DFT results

At the PW91 level, Hf1 Pt1 Si2 in Pmn2_1 shows an electronic density of states near the Fermi level (within about 0.2 eV) of 0.300 states/eV per atom. At the LDA level, TiAl in P-6m2 shows an enthalpy of formation of -0.28 eV per atom. Measurements on TiAl (P4/mmm) find a formation enthalpy of -75 kJ/mol, or -0.389 eV/atom (298 K). At the GFN1-xTB (tight binding) level, ordered Si0.5Ge0.5 in Ama2 shows a calculated direct gap Eg,dir of 0.270 eV. According to PBEsol, Co2PdGe in Fm-3m has a net spin moment of 0.62 Bohr magnetons per atom. At the PBE+D3(BJ) level, Hf1 Se6 Ti1 Zr1 in R3 (remark: doubtful) shows an electronic density of states near the Fermi level (within about 0.2 eV) of 0.154 states/eV per atom. At the PBE level, Ba1 O6 Sr1 Ti2 in Fm-3m (-1% uniaxial strain along [001]) shows a V/N of 12.6 Å3/atom. At the PBE level, Co11 Mo2 Ni1 Ta2 in Amm2 (-1.5% biaxial strain in the (001) plane) shows a net spin moment of 0.11 Bohr magnetons per atom. At the PET-OMat-S (machine-learned potential) level, Cd1 Cs2 O6 Se2 in R-3m (+0.75% biaxial strain in the (10-10) plane) shows a strain energy Es of 0.348 meV/atom and a mean in-plane stress (negative in compression) of 0.377 GPa. According to PBE, Cd4 Mg2 S5 Se1 in P3m1 has a hole effective mass (harmonic mean over directions) of 0.400 m_e. According to rev-vdW-DF2, WSSe in R3m has a V/N of 19.5 Å3/atom. According to PBEsol, CsMgF3 in Pm-3m (+3% uniaxial strain along [111]) has a conduction-band effective mass of 0.43 m_e. At the PBEsol level, ordered W0.375Mo0.625N in P-6m2 (at 20 GPa) shows a V/N of 9.5 Å3/atom. At the PBEsol level, Bi1 Ge2 Sb3 Te8 in Cm (-1.5% uniaxial strain along [010]) shows a V/N of 29.2 Å3/atom. According to PBEsol, Mn2Cu3 in C2/m (+1% biaxial strain in the (001) plane) has a calculated bandgap of 0.00 eV. At the PBEsol level, Mg2 O3 Zn1 in P-3m1 (-1% uniaxial strain along [0001]) (remark: without LO-TO splitting) shows an ω_max(Γ) of 618 1/cm. According to PBEsol, AlB2-type TiB2 in P6/mmm (-2% biaxial strain in the (11-20) plane) has a strain along the (11-20) plane normal of 0.554 %. At the r2SCAN+D4 level, K3 Na1 O6 Te2 in P-3 shows a conduction-band effective mass of 1.18 m_e. At the r2SCAN level, TaNbO5 in Cm shows a ρ_calc of 4.850 g/cm^3 and an average distance from each atom to its closest neighbor of 1.861 Å. According to PBE, Pt1 Sb1 Sr1 in P-6m2 (+0.75% biaxial strain in the (0001) plane) has a lowest q = 0 optical phonon frequency ν_opt (minus sign if imaginary) of 69.37 1/cm. According to PBEsol, face-centered cubic Cd (remark: doubtful) has a V/N of 21.1 Å3/atom. Measurements on Cd (P63/mmc) find a volume of 21.59 Å³/atom (diffraction). According to PBEsol, InAlPSb in R3m has a V/N of 27.2 Å3/atom. According to LDA, Ba1 Cs1 I3 in Pm-3m (remark: doubtful) has a hole effective mass (harmonic mean over directions) of 1.377 m_e. According to PBEsol, Co1 Fe2 Ni5 in Pmmm has a bulk modulus of 226 GPa. At the r2SCAN level, Ga1 La6 Mg1 in P4/mmm shows a V/N of 31.9 Å3/atom. According to PET-OMat-S (machine-learned potential), ordered Zr0.5Ti0.5Si in Pmmn (remark: without LO-TO splitting) has an ω_max(Γ) of 389 1/cm. At the WC level, ordered AlAs0.4Sb0.6 in I-4m2 (+1.5% biaxial strain in the (001) plane, other dimensions held) shows a calculated bandgap of 0.67 eV. According to PET-OMat-S (machine-learned potential), Al2 In1 N4 Sc1 in Pm (+1.2% uniaxial strain along [010]) has a strain energy Es of 1.198 meV/atom and a uniaxial stress (+ tensile, − compressive) of 2.445 GPa. According to GLLB-SC, ordered In0.5Ga0.5N in Cm (+1.6% uniaxial strain along [100]) has a hole effective mass (harmonic mean over directions) of 0.266 m_e. According to PBE, Hf1 O6 Zr2 in C2 has an enthalpy of formation of -3.24 eV per atom. According to PET-OMat-S+D3(BJ) (machine-learned potential), S1 Sb2 Te2 in C2/m (+2.25% shear strain between [010] and [100]) has a strain energy Es of 1.130 meV/atom and a τ of 0.560 GPa. According to RPBE, InGa3P4 in R3m has a conduction-band effective mass of 0.09 m_e. At the r2SCAN level, SnSi3 in R3m (+1.5% uniaxial strain along [11-20]) shows a V/N of 23.7 Å3/atom.